First-principles data

At the vdW-DF3-opt2 level, Ti3VSiC2 in Cmcm shows a volume of 12.1 Å³/atom.
According to HSE06, rhombohedral LiLa2FeO6 in R-3 ((11-20)-plane biaxial strain: -1%) (remark: not the ground state) has a volume of 11.0 Å³/atom.
According to rVV10, Bi2InSbTe6 in Pm has a volume of 34.7 Å³/atom.
According to HSE06, monoclinic Li5PO5 in C2/m has a volume of 7.9 Å³/atom.
According to GFN1-xTB (tight binding), tetragonal Pd7In in I4/mmm (-3% uniaxial deformation along [001]) has a volume of 15.8 Å³/atom.
According to r2SCAN+rVV10, rhombohedral Mo3Co2Cu3 in R32 (remark: doubtful: a missing or small moment may come from starting with too little spin, or none) has a volume of 12.9 Å³/atom.
At the PET-OMAD-S (machine-learned potential) level, tetragonal ordered PtIn0.75Al0.25 in I4/mmm shows a volume of 16.7 Å³/atom.
According to SevenNet-0 (machine-learned potential), HfZrCr6N8 in Fmmm (remark: not the ground state) has a volume of 9.5 Å³/atom.
At the PET-OMat-S (machine-learned potential) level, hexagonal Mg4Pd2GaAl in P-6m2 shows a volume of 18.3 Å³/atom.
At the PBEsol level, monoclinic MnGe2 in C2/m shows a volume of 14.0 Å³/atom.
According to r2SCAN, RbAgSiCl6 in P312 (at 2 GPa) has a volume of 26.5 Å³/atom.
According to MACE-MPA-0 (machine-learned potential), cubic NbAg3 in Fm-3m has a volume of 18.3 Å³/atom.
At the PET-MAD-S 1.6+D3(BJ) (machine-learned potential) level, orthorhombic POI3 in Pmn2_1 (+1% uniaxial deformation along [001]) shows a volume of 37.0 Å³/atom.
According to PBEsol, orthorhombic BiSbO2Se in Cmmm has a volume of 17.4 Å³/atom.
At the LDA level, rhombohedral Ag3Cu2NiIn2 in R3m shows a volume of 15.2 Å³/atom.
According to SevenNet-l3i5 (machine-learned potential), BaSrIn4O8 in P-31m has a volume of 18.3 Å³/atom.
According to PBEsol, monoclinic Co4Ni3Ag in P2/m has a volume of 11.2 Å³/atom.
According to PBEsol, Fe7Ni in Cmmm (+2.4% biaxial strain in the (001) plane) has a volume of 11.1 Å³/atom.
At the WC level, rhombohedral SrTiH4 in R-3m (under 8 GPa pressure) shows a volume of 9.4 Å³/atom.
According to LDA, trigonal InSbSe3 in P3m1 has a volume of 25.6 Å³/atom.
At the PBEsol level, scheelite yttrium orthoniobate shows a volume of 12.1 Å³/atom. In experiments on YNbO4 (C2/c), the volume is 12.22 Å³/atom (diffraction).
According to PBEsol, tetragonal YTiPt2 in P4/mmm has a volume of 17.9 Å³/atom.
According to PET-OMAD-S (machine-learned potential), orthorhombic AgCuAl in Imma has a volume of 14.3 Å³/atom.
At the PBEsol level, tetragonal MgY2Ni4Ge3 in P-4m2 shows a volume of 15.9 Å³/atom.
According to MACE-MPA-0+D3(BJ) (machine-learned potential), tetragonal Zr4N2O5 in I4cm ((110)-plane biaxial strain: -1%) has a volume of 12.0 Å³/atom.
At the PBEsol level, cubic Co3Si in Pm-3m (FM) shows a volume of 10.1 Å³/atom.
At the r2SCAN level, monoclinic Rh6PdCu in C2/m ((001)-plane biaxial strain: -0.75%) shows a volume of 13.5 Å³/atom.
At the r2SCAN level, tetragonal Lu3PdNi2 in P4/mmm ((100)-plane biaxial strain: -2%) shows a volume of 18.0 Å³/atom.
At the rev-vdW-DF2 level, Ge2S3H2 in R-3 shows a volume of 20.6 Å³/atom.
According to SevenNet-l3i5 (machine-learned potential), tetragonal PbTaNO2 in P4mm has a volume of 14.3 Å³/atom.
At the TPSS level, tetragonal strontium lanthanum gallate (SrLaGaO4) in I4mm shows a volume of 13.4 Å³/atom.
At the PET-OMat-S (machine-learned potential) level, BaSrTiRuO6 in F-43m (+4.5% uniaxial strain along [111]) shows a volume of 13.0 Å³/atom.